Calculated properties

Formula  Space group  System  Functional  Remark  Result  measured
wurtzite GaP  P63mc  -  DFT-PBEsol  -  calculated lowest direct bandgap 1.298 eV  GaP (P63mc): band gap 2.19 eV (nanostructure, film, 10 K, photoluminescence excitation)
Fe<sub>3</sub>P<sub>2</sub>O<sub>10</sub>  C2/m  -  BLYP  -  N(E) within ~0.4 eV of E<sub>F</sub> 0.311 states/eV per atom; DOS spin polarization near E<sub>F</sub> -32.24 %; maximum local spin moment 3.803 Bohr magnetons  -
Zn<sub>6</sub>S<sub>2</sub>Se<sub>3</sub>Te  P3m1  shear strain of +1.5% between the [0001] and [1-100] directions  HSE06@PBE  -  calculated energy gap 1.2 eV  -
antiperovskite Ca3SnO  Pm-3m  -  B3LYP  -  calculated energy gap 0.8 eV  -
ordered Sc<sub>0.5</sub>In<sub>0.5</sub>N  Pmm2  biaxial ε<sub>∥</sub> = +0.75%, (001) plane  DFT-PBEsol  -  lattice constant a 3.262 Å; b-axis lattice constant 4.620 Å; c 9.582 Å; theoretical density 6.478 g/cc; mean nearest-neighbour (NN) spacing 2.256 Å; shortest N nearest-neighbour distance 2.206 Å  -
LiSr<sub>2</sub>InSb<sub>2</sub>  Pmn2<sub>1</sub>  shear strain of +0.75% between the [010] and [001] directions  DFT-PBE  -  N(E) within ~0.4 eV of E<sub>F</sub> 0.306 states/eV per atom; strain energy 0.075 meV/atom; shear stress component 0.103 GPa  -
MgSnAs<sub>2</sub>  R3m  -3% [0001] uniaxial strain  DFT-PBE  -  average strain perpendicular to the loading direction 0.621 %  -
IrCu<sub>6</sub>Al  R-3m  biaxial ε<sub>∥</sub> = -2%, (0001) plane  DFT-r2SCAN  -  cell volume per atom 12 A^3/atom  -
Ga<sub>6</sub>P<sub>5</sub>As  P3m1  -  DFT-PBEsol  -  cell volume per atom 21 A^3/atom  -
monoclinic caustic soda  P2<sub>1</sub>/m  biaxial ε<sub>∥</sub> = +2.25%, (010) plane  DFT-PBEsol  -  (010) out-of-plane strain -0.710 %  -
Ag<sub>5</sub>LiF<sub>6</sub>  P-3m1  fixed Na<sub>5</sub>LiF<sub>6</sub> cell  DFT-PBEsol  doubtful  N(E) within ~0.4 eV of E<sub>F</sub> 0.137 states/eV per atom  -
HfTiWN3  P3m1  -  DFT-PBE  -  cell volume per atom 10 A^3/atom  -
SnPbO<sub>3</sub>  Amm2  -  DFT (LDA)  -  hole effective mass (harmonic mean over directions) 0.885 m_0  -
CuSn<sub>2</sub>ZnO<sub>4</sub>  P4mm  -  PBE+D3(BJ)  -  cell volume per atom 16 A^3/atom  -
Hg<sub>3</sub>S<sub>2</sub>Te  C2  (100) biaxial strain, ε<sub>∥</sub> = +3.6%, ε<sub>⊥</sub> = 0  PBE+D3  -  calculated energy gap 0.7 eV  -
SrPbTiSnO<sub>6</sub>  R3m  +0.75% [0001] uniaxial strain  DFT-PBE  -  strain energy 0.359 meV/atom; uniaxial tensile stress (negative in compression) 1.401 GPa  -
zinc metasilicate  R32  -3% [0001] uniaxial strain  DFT-PBEsol  doubtful  hole effective mass (harmonic mean over directions) 1.276 m_0  -
PtCrO<sub>2</sub>  C2/m  +1.2% [001] uniaxial strain  MACE-MPA-0 (machine-learned potential)  -  cell volume per atom 12 A^3/atom  -
Co<sub>2</sub>OS  P-4m2  ferromagnetic  PBE+D2  -  net magnetization 0.5 μB/atom  -
Sc<sub>3</sub>Al<sub>2</sub>InN<sub>6</sub>  C2/m  fixed Sc<sub>3</sub>Al<sub>2</sub>GaN<sub>6</sub> cell  DFT-HSE06  -  calculated lowest direct bandgap 1.885 eV  -
ordered Hf<sub>0.5</sub>Ti<sub>0.5</sub>NiSn  Pmn2<sub>1</sub>  biaxial ε<sub>∥</sub> = +3%, (100) plane  DFT-PBE  -  longest center-to-vertex distance in the Hf coordination polyhedron 2.724 Å; (100) out-of-plane strain -2.115 %  -
ZnCu2O3  -  sheet  DFT-PBE  -  N(E) within ~0.2 eV of E<sub>F</sub> 0.341 states/eV per atom  -
NbCoAl  Amm2  +1% [010] uniaxial strain  DFT-PBEsol  -  cell volume per atom 14 A^3/atom  -
LaYN<sub>2</sub>  R-3m  -  WC  -  relative energy E<sub>rel</sub> (reference: C2/m ordering) -11.81 meV/atom  -